DFT results

## GeSi<sub>2</sub> (space group No. 141), -1% uniaxial strain along [100]
r2SCAN results
remark: doubtful: two programs disagree under PBEsol
lattice thermal conductivity κ<sub>L</sub> along c at 300 K: 52.06 W/m·K

## r-boron nitride (space group No. 160), -1% uniaxial strain along [11-20]
r2SCAN+rVV10 results
remark: doubtful
lattice thermal conductivity κ<sub>L</sub> along c at 300 K: 8.814 W/m·K
experiment: unstrained BN (P63/mmc): thermal conductivity = 4.8 W/(m K) (along c, 295 K, time-domain thermoreflectance)

## Al<sub>6</sub>P<sub>4</sub>AsSb (space group No. 156)
r2SCAN results
remark: doubtful
lattice thermal conductivity κ<sub>L</sub> along c at 300 K: 11.76 W/m·K

## NiPt<sub>3</sub>Zr<sub>4</sub>Ge<sub>4</sub> (space group No. 160)
PBEsol results
remark: doubtful
lattice thermal conductivity κ<sub>L</sub> along c at 300 K: 6.919 W/m·K

## Zn<sub>2</sub>Hg<sub>2</sub>MgS<sub>5</sub> (space group No. 160)
PBEsol results
remark: doubtful: two programs disagree under PBEsol
lattice thermal conductivity κ<sub>L</sub> along c at 300 K: 0.764 W/m·K

## AsSeBr (space group No. 156)
rev-vdW-DF2 results
remark: doubtful
lattice thermal conductivity κ<sub>L</sub> along c at 300 K: 1.079 W/m·K

## ScLaO<sub>2</sub>S (space group No. 99)
r2SCAN results
remark: doubtful
lattice thermal conductivity κ<sub>L</sub> along c at 300 K: 12.13 W/m·K

## 1T-hafnium(IV) sulfide (space group No. 164)
r2SCAN+D3(BJ) results
remark: doubtful: two programs disagree under rev-vdW-DF2
lattice thermal conductivity κ<sub>L</sub> along c at 300 K: 2.950 W/m·K

## Cd<sub>2</sub>BeSe<sub>3</sub> (space group No. 156)
PBEsol results
remark: doubtful: two programs disagree under PBEsol
lattice thermal conductivity κ<sub>L</sub> along c at 300 K: 2.473 W/m·K

## Hg5SSe4 (space group R3m)
PBEsol results
remark: doubtful
lattice thermal conductivity κ<sub>L</sub> along c at 300 K: 0.790 W/m·K

## Si<sub>2</sub>Cl (space group No. 166)
r2SCAN+rVV10 results
remark: doubtful: two programs disagree under rev-vdW-DF2
lattice thermal conductivity κ<sub>L</sub> along c at 300 K: 1.065 W/m·K

## LiNbO3-type lithium metatantalate
r2SCAN results
remark: doubtful
lattice thermal conductivity κ<sub>L</sub> along c at 300 K: 8.689 W/m·K
experiment: thermal conductivity = 4.2 W/(m K) (single crystal)

## La<sub>2</sub>CN<sub>2</sub>O<sub>2</sub> (space group No. 164)
r2SCAN results
remark: doubtful
lattice thermal conductivity κ<sub>L</sub> along c at 300 K: 4.746 W/m·K

## BeHgS2 (space group P-4m2)
r2SCAN results
remark: doubtful: two programs disagree under PBEsol
lattice thermal conductivity κ<sub>L</sub> along c at 300 K: 1.658 W/m·K

## AlSCl (space group R3m)
r2SCAN+D3(BJ) results
remark: doubtful: two programs disagree under rev-vdW-DF2
lattice thermal conductivity κ<sub>L</sub> along c at 300 K: 1.504 W/m·K

## AlIn<sub>4</sub>AsP<sub>4</sub> (space group No. 160)
PBEsol results
remark: doubtful
lattice thermal conductivity κ<sub>L</sub> along c at 300 K: 13.53 W/m·K

## Zn<sub>2</sub>Cd<sub>3</sub>S<sub>4</sub>Te (space group No. 160)
r2SCAN results
remark: doubtful
lattice thermal conductivity κ<sub>L</sub> along c at 300 K: 4.369 W/m·K

## Al<sub>4</sub>In<sub>2</sub>P<sub>5</sub>Sb (space group No. 156)
r2SCAN results
remark: doubtful
lattice thermal conductivity κ<sub>L</sub> along c at 300 K: 11.23 W/m·K

## rhombohedral tungsten(IV) sulfide, -1.2% uniaxial strain along [1-100]
r2SCAN+D3(BJ) results
remark: doubtful: the differences between the cells may be largely numerical noise or rounding
lattice thermal conductivity κ<sub>L</sub> along c at 300 K: 3.172 W/m·K
experiment: unstrained WS2 (P63/mmc): thermal conductivity = 2.9 W/(m K) (along c, 295 K, frequency-domain thermoreflectance)

## MgCdO2 (space group R3m), +1.2% biaxial strain in the (0001) plane
PBEsol results
remark: doubtful: two programs disagree under PBEsol
lattice thermal conductivity κ<sub>L</sub> along c at 300 K: 13.72 W/m·K

## 2H-molybdenum(IV) telluride, -1% uniaxial strain along [11-20]
rev-vdW-DF2 results
remark: doubtful: the differences between the cells may be largely numerical noise or rounding
lattice thermal conductivity κ<sub>L</sub> along c at 300 K: 2.326 W/m·K
experiment: unstrained MoTe2 (P63/mmc): thermal conductivity = 2.5 W/(m K) (single crystal, along c, 300 K, TDTR)

## Ca<sub>2</sub>Ba<sub>2</sub>Sb<sub>2</sub>O (space group No. 139)
PBEsol results
remark: doubtful
lattice thermal conductivity κ<sub>L</sub> along c at 300 K: 1.340 W/m·K

## CuGeAsSe (space group R3m)
PBEsol results
remark: doubtful: two programs disagree under PBEsol; metallic, and in good metals electrons carry most of the heat; the lattice part leaves out scattering by electrons, so may be too high
lattice thermal conductivity κ<sub>L</sub> along c at 300 K: 12.90 W/m·K

## Sc<sub>2</sub>Zn<sub>3</sub>O<sub>6</sub> (space group No. 160)
r2SCAN results
remark: doubtful
lattice thermal conductivity κ<sub>L</sub> along c at 300 K: 6.758 W/m·K